Simulation summary

hexagonal NbMo3N4 in P-6m2, No. 187, ordered, space group P-6m2, 12% unlike pairs | PBE | V/N: 10.3 A^3/atom
hexagonal La2SSe2 in P-6m2, No. 187, (10-10) plane strained biaxially by -0.5% | PET-OMat-S+D3(BJ) (machine-learned potential) | V/N: 33.7 A^3/atom
tetragonal Pb2CrMoO8 in I-4m2, No. 119 | PBE (remark: doubtful) | V/N: 17.0 A^3/atom
wurtzite magnesium telluride in P63mc, No. 186, under 1 GPa | PBEsol | V/N: 32.5 A^3/atom; vs expt.: MgTe (P63mc) at ambient pressure: volume 32.42 Å³/atom (diffraction)
InGa3N3Sb in P3m1 | GFN1-xTB (tight binding) | V/N: 15.6 A^3/atom
orthorhombic TaNbCN in Pmm2, No. 25 | r2SCAN | V/N: 11.1 A^3/atom
monoclinic trititanium pentaoxide (Ti3O5) in C2/m, No. 12, (100) plane strained biaxially by -1% | GFN1-xTB (tight binding) | V/N: 9.8 A^3/atom; vs expt.: unstrained Ti3O5 (C2/m): volume 10.93 Å³/atom (diffraction)
rhombohedral iron sesquisulfide (Fe2S3) in R-3c, No. 167, (0001) plane strained biaxially by +1.6% | PBE | V/N: 14.0 A^3/atom
zinc-blende beryllium monoxide, (111) plane strained biaxially by +0.8% | r2SCAN | V/N: 7.0 A^3/atom; vs expt.: unstrained BeO (P63mc): volume 6.90 Å³/atom (diffraction)
rhombohedral CrZrCN in R3m, No. 160, (0001) plane strained biaxially by -1% | PBEsol (remark: not the ground state) | V/N: 10.3 A^3/atom
B2 AlRu in Pm-3m | r2SCAN | V/N: 13.3 A^3/atom; vs expt.: volume 13.39 Å³/atom (diffraction)
orthorhombic Nb3Ru6Co2Ni in Pmm2, No. 25, under 12 GPa | PBE | V/N: 13.3 A^3/atom
nickel (Ni) | r2SCAN | V/N: 10.5 A^3/atom; vs expt.: volume 10.94 Å³/atom (diffraction)
orthorhombic ordered Mo0.25W0.75S2 in Imm2, No. 44, (010) plane strained biaxially by -2% | PET-MAD-S 1.6+D3(BJ) (machine-learned potential) | V/N: 17.3 A^3/atom
trigonal ordered NaGaS0.5Se1.5 in P3m1, No. 156 | PBE+D3(BJ) | V/N: 25.3 A^3/atom
cubic stannic chloride (SnCl4) in P-43m, No. 215 | r2SCAN+D3(BJ) | V/N: 30.0 A^3/atom